Computed values

| Crystal | Symmetry | Case | Theory | Remark | Result | lab value |
|---|---|---|---|---|---|---|
| rhombohedral Rb₃K₂AgSb₂ | R3̄m, #166 | - | PBEsol | doubtful | direction-averaged optical dielectric constant 6.904; n_∞ (orientational average) 2.627 | - |
| monoclinic Na₄H₂O₂BrCl | Pm, #6 | - | MN12-SX | - | theoretical band-gap energy 4.8 eV | - |
| orthorhombic La₂Au₄Zn₃Cd | C222, #21 | - | MACE-MPA-0 (machine-learned potential) | - | V/N 22 Å3/atom | - |
| GaAl3BAs5 | R3m | -2.25% biaxial strain in the (0001) plane, other dimensions held | RS-DDH | - | theoretical band-gap energy 0.9 eV | - |
| rhombohedral LuNiF₆ | R3̄, #148 | using the LuRhF₆ cell parameters | r²SCAN | - | net spin moment 0.4 μB per atom | - |
| tetragonal Ta₃HfW₂ | P4/mmm, #123 | - | r²SCAN | - | lowest optical-branch frequency at the BZ center (negative for an imaginary mode) 54.20 cm-1 | - |
| cubic Cs₆OTe₂ | Fm3̄m, #225 | - | r²SCAN | - | lattice constant a 11.57 Å; density 4.579 g/cm^3; average distance from each atom to its closest neighbor 3.079 Å | - |
| monoclinic Sr₂SeS₂ | C2/m, #12 | - | PBEsol | - | lowest optical-branch frequency at the BZ center (negative for an imaginary mode) 76.23 cm-1 | - |
| CsPbSbBr6 | P312 | - | PBEsol | - | effective mass of electrons 0.64 m0 | - |
| tetragonal Ba₂CrO₄ | I4/mmm, #139 | - | PBEsol | - | V/N 14 Å3/atom | Ba2CrO4 (Pna21): volume 16.76 Å³/atom (diffraction) |
| InCl | Cmcm | +0.75% biaxial strain in the (001) plane | r²SCAN | - | E_strained − E_unstrained 0.161 meV atom⁻¹; mean in-plane stress (negative in compression) 0.115 GPa | - |
| orthorhombic AgPtCuAl | Pmmm, #47 | - | EAM (force field) | doubtful: it relaxed to a cell whose proportions differ from the given one's by over 8% | Hill-averaged shear modulus G_H 52.47 GPa; Hill-averaged Young's modulus 140.2 GPa; ν_H 0.336; longitudinal wave speed c_L in a polycrystal 4.356 km s⁻¹; isotropic aggregate V_S 2.167 km s⁻¹; Debye temperature derived from elastic moduli 296.1 K | - |
| orthorhombic AlInGa₂As₃Sb | Amm2, #38 | +4.5% equibiaxial strain in (001) | PET-MAD-S 1.6 (machine-learned potential) | - | lowest optical-branch frequency at the BZ center (negative for an imaginary mode) 45.32 cm-1 | - |
| cubic ZrNbV₄ | F4̄3m, #216 | -0.5% [111] uniaxial strain | r²SCAN | without LO-TO splitting | highest optical phonon frequency at Γ 286 cm-1 | - |
| cubic Hf₃In | Pm3̄n, #223 | using the Ta₃In cell parameters | r²SCAN | - | theoretical band-gap energy 0.0 eV | - |
| orthorhombic lanthanum gallate | - | +1.5% equibiaxial strain in (001) | r²SCAN+D4 | without LO-TO splitting | highest optical phonon frequency at Γ 691 cm-1 | - |